Task: estimate the DFT-r2SCAN result for Pb3MgS2Se2 (space group R-3m).
Answer: hole effective mass (harmonic mean over directions) 0.214 m_e

Task: estimate the vdW-DF-C09 result for trigonal NaAlS2 (space group P-3m1, trigonal) (remark: without LO-TO splitting).
Answer: highest phonon wavenumber at q = 0 (without LO–TO splitting) 452 cm^-1

Experiment gives unstrained CdSiAs2 (chalcopyrite, I-42d) a band gap of 1.55 eV (at Γ).
Q: What does r²SCAN+rVV10 give for chalcopyrite cadmium silicon diarsenide (biaxial ε∥ = -1%, (100) plane)?
A: The calculated minimum direct band gap is 1.122 eV.

Task: estimate the DFT-HSE06 result for cubic Cu5Sn (space group F-43m, cubic).
Answer: average volume per atom 13.9 Å³ per atom

Q: What does DFT-PBEsol give for Nb5Mo3 (space group P4/mmm) (remark: without LO-TO splitting)?
A: The highest phonon wavenumber at q = 0 (without LO–TO splitting) is 257 cm^-1.

Task: estimate the HSE03 result for monoclinic Al3BN2P2 (space group Cm, monoclinic).
Answer: electron effective mass 0.56 m_e

Task: estimate the DFT-PBEsol result for Ge2CN4 (space group Aea2).
Answer: ε(0) 8.6

Q: What does HISS give for rhombohedral ordered Hg0.2Zn0.8S0.4Te0.6 (space group R3m, rhombohedral)?
A: The calculated minimum direct band gap is 0.559 eV.

Task: estimate the DFT-PBEsol result for CaLa2Mg (space group P4mm).
Answer: incompressibility 25 GPa

In the lab, Cu3Pd (P4/mmm) shows a volume of 12.50 Å³/atom (diffraction).
Q: What does DFT-r2SCAN give for Cu3Pd (space group R-3m)?
A: The average volume per atom is 12.6 Å³ per atom.

Experimentally, HfPt3 (P63/mmc) has a formation enthalpy of -513 kJ/mol, or -1.33 eV/atom (298 K).
Q: What does DFT (LDA) give for L12 HfPt3 (space group Pm-3m, cubic)?
A: The formation energy is -1.11 eV/atom.

Task: estimate the HSE06+D3 result for monoclinic selenium oxydifluoride (SeOF2) (space group P21/m, monoclinic).
Answer: calculated minimum direct band gap 5.762 eV

Task: estimate the DFT-HSE06 result for Sr3CuAg2As3 (space group R32) (-3% biaxial strain in the (10-10) plane, other dimensions held).
Answer: calculated energy band gap 0.00 eV

Task: estimate the DFT-r2SCAN result for orthorhombic ordered Sc0.25In0.5Al0.25N (space group Cmmm, orthorhombic) (6 GPa).
Answer: average volume per atom 11.1 Å³ per atom

Q: What does DFT-HSE06 give for orthorhombic Na2ZnSiS2Se2 (space group Fmm2, orthorhombic) (remark: doubtful)?
A: The hole effective mass (harmonic mean over directions) is 0.861 m_e.

Q: What does r²SCAN+D4 give for hexagonal CsBaCO3F (space group P-6m2, hexagonal)?
A: The formation energy is -2.62 eV/atom.